* TaSbO4 [P-1]: r2SCAN meta-GGA theoretical E_gap 3.02 eV; vs lab value: TaSbO4 (Pna21): band gap = 3.7 eV (powder, diffuse reflectance)